Formula & Space group & Case & Theory & Remark & Result & experiment \\
\hline
Y$_3$CuGeS$_7$ & P6$_3$ & $\mathrm{Se_{S}}$ center (site 2 of 3), on 1 of 28 sublattice sites & hybrid DFT (HSE06) & - & cell parameter a 9.835 angstrom; c-axis length 5.867 angstrom; mean dopant–nearest-neighbour distance 2.339 angstrom; ΔV/V (per-atom volumes) 0.633 % & - \\
ordered In$_{0.2}$Al$_{0.8}$P$_{0.2}$As$_{0.8}$ & Cm & - & DFT (r2SCAN) & - & cell parameter a 13.41 angstrom; cell parameter along the b axis 4.039 angstrom; c-axis length 9.919 angstrom & - \\
HfGeO4 & I41/a & As substituting for Ge, 12.5% As & hybrid DFT (HSE06) & - & cell parameter a 4.868 angstrom; c-axis length 10.51 angstrom; average of the 4 shortest interatomic distances from the doping site 1.841 angstrom; ΔV/V (per-atom volumes) 0.686 % & - \\
TlSe-type In$_{0.5}$Ga$_{0.5}$Te & - & $\mathrm{Rh_{In}}$ center, on 1 of 8 sublattice sites & DFT (r2SCAN) & - & cell parameter a 8.397 angstrom; c-axis length 6.782 angstrom; ΔV/V (per-atom volumes) -3.465 % & - \\
hexagonal yttrium disilicide & - & $\mathrm{Be_{Si}}$ center, on 1 of 16 sublattice sites & DFT (r2SCAN) & - & cell parameter a 4.036 angstrom; c-axis length 4.003 angstrom; average of the 3 shortest interatomic distances from the doping site 2.239 angstrom; ΔV/V (per-atom volumes) -1.615 % & - \\
Cu$_4$Al$_3$ & R3m & - & DFT (r2SCAN) & - & cell parameter a 2.721 angstrom; c-axis length 43.11 angstrom; mass density 6.041 g/cm3; ⟨d$_{NN}$⟩ 2.543 angstrom; separation of the closest pair of atoms 2.518 angstrom & Cu4Al3 (ζ): density = 5.6 g/cm³ \\
GeSiN$_2$O & Pc & $\mathrm{P_{N}}$ center (site 1 of 4), on 1 of 16 sublattice sites & hybrid DFT (HSE06) & - & cell parameter a 5.167 angstrom; cell parameter along the b axis 8.286 angstrom; c-axis length 5.667 angstrom; average of the 3 shortest interatomic distances from the doping site 2.165 angstrom; ΔV/V (per-atom volumes) 3.376 % & - \\
rock-salt zinc(II) oxide & Fm-3m & $\mathrm{Y_{Zn}}$ center, 6.25% Y doping & DFT (r2SCAN) & - & cell parameter a 4.335 angstrom; average of the 6 shortest interatomic distances from the doping site 2.242 angstrom; ΔV/V (per-atom volumes) 4.839 % & - \\
α-PbO2-type GeO2 & Pbcn & Pb substituting for Ge, 1 in 8 & hybrid DFT (HSE06) & - & cell parameter a 4.391 angstrom; cell parameter along the b axis 5.402 angstrom; c-axis length 4.855 angstrom; average of the 6 shortest interatomic distances from the doping site 2.095 angstrom; ΔV/V (per-atom volumes) 5.615 % & - \\
MnFe2Co4Pd2 & P3m1 & Ga substituting for Co (next to 9 Co and 3 Pd), 6.25% Ga & DFT (PBEsol) & doubtful & cell parameter a 2.575 angstrom; c-axis length 18.50 angstrom; average of the 12 shortest interatomic distances from the doping site 2.574 angstrom; ΔV/V (per-atom volumes) 1.473 % & - \\
Pd$_2$Ni & P-1 & - & DFT (PBEsol) & - & cell parameter a 2.710 angstrom; cell parameter along the b axis 5.267 angstrom; c-axis length 6.062 angstrom; mass density 11.26 g/cm3; ⟨d$_{NN}$⟩ 2.521 angstrom; average bond length from Ni to its 11 closest atoms 2.568 angstrom & - \\
B$_3$N$_2$As & P3m1 & $\mathrm{Ge_{As}}$ center (site 2 of 2), on 1 of 8 sublattice sites & DFT (r2SCAN) & - & cell parameter a 2.834 angstrom; c-axis length 14.26 angstrom; average of the 4 shortest interatomic distances from the doping site 1.948 angstrom; ΔV/V (per-atom volumes) -0.400 % & - \\
Ge$_9$C & Cm & - & DFT (r2SCAN) & - & cell parameter a 12.76 angstrom; cell parameter along the b axis 3.865 angstrom; c-axis length 9.456 angstrom; mass density 5.443 g/cm3; ⟨d$_{NN}$⟩ 2.277 angstrom; conventional unit cell angle β 119.4 degrees & - \\
AgCu$_2$MnSe$_4$ & I-42m & - & DFT (PBEsol) & - & cell parameter a 5.619 angstrom; c-axis length 10.67 angstrom & - \\
Cs2MgSnTe4 & I-42m & - & hybrid DFT (HSE06) & - & cell parameter a 9.299 angstrom; c-axis length 7.500 angstrom; mass density 4.708 g/cm3; ⟨d$_{NN}$⟩ 3.024 angstrom; separation of the closest pair of atoms 2.768 angstrom & - \\
ZrNiB4 & Cmmm & - & DFT (r2SCAN) & - & cell parameter a 7.129 angstrom; cell parameter along the b axis 9.118 angstrom; c-axis length 3.272 angstrom; mass density 6.032 g/cm3; ⟨d$_{NN}$⟩ 1.921 angstrom; separation of the closest pair of atoms 1.702 angstrom & - \\
wolframite-type scandium tantalate & - & $\mathrm{Nb_{Ta}}$ center, on 1 of 4 sublattice sites & DFT (r2SCAN) & - & cell parameter a 4.810 angstrom; cell parameter along the b axis 5.689 angstrom; c-axis length 5.107 angstrom; average of the 6 shortest interatomic distances from the doping site 2.009 angstrom; ΔV/V (per-atom volumes) -0.006 % & - \\
gupeiite (triiron silicide) & - & - & DFT (r2SCAN) & - & cell parameter a 5.621 angstrom & a = 5.653 Å \\
ordered Hf$_{0.5}$Zr$_{0.5}$Ge & Pmc2$_1$ & - & DFT (r2SCAN) & - & cell parameter a 3.917 angstrom; cell parameter along the b axis 5.367 angstrom; c-axis length 7.031 angstrom; mass density 9.323 g/cm3; ⟨d$_{NN}$⟩ 2.691 angstrom; separation of the closest pair of atoms 2.657 angstrom & - \\
MgAg$_8$In$_2$ & C2/m & - & DFT (r2SCAN) & - & cell parameter a 15.12 angstrom; cell parameter along the b axis 4.119 angstrom; c-axis length 6.710 angstrom; mass density 9.246 g/cm3; ⟨d$_{NN}$⟩ 2.886 angstrom; conventional unit cell angle β 106.3 degrees & - \\
MgCdZnSe$_3$ & Cm & - & DFT (r2SCAN) & - & cell parameter a 13.87 angstrom; cell parameter along the b axis 4.167 angstrom; c-axis length 5.931 angstrom & - \\
Ir$_5$Co & P-62m & - & DFT (PBEsol) & not the ground state & cell parameter a 4.662 angstrom; c-axis length 4.319 angstrom; mass density 20.83 g/cm3; ⟨d$_{NN}$⟩ 2.651 angstrom; separation of the closest pair of atoms 2.642 angstrom & - \\
ordered GaSe$_{0.5}$S$_{0.5}$ & - & two-dimensional crystal & hybrid DFT (HSE06) & - & cell parameter a 3.697 angstrom; cell parameter along the b axis 6.396 angstrom; height difference Δz between the highest and lowest atoms 4.840 angstrom & - \\
SrMgAu$_5$ & I-4m2 & $\mathrm{Cd_{Mg}}$ center, on 1 of 4 sublattice sites & DFT (r2SCAN) & - & cell parameter a 7.229 angstrom; c-axis length 5.436 angstrom; average of the 10 shortest interatomic distances from the doping site 2.944 angstrom; ΔV/V (per-atom volumes) 0.572 % & - \\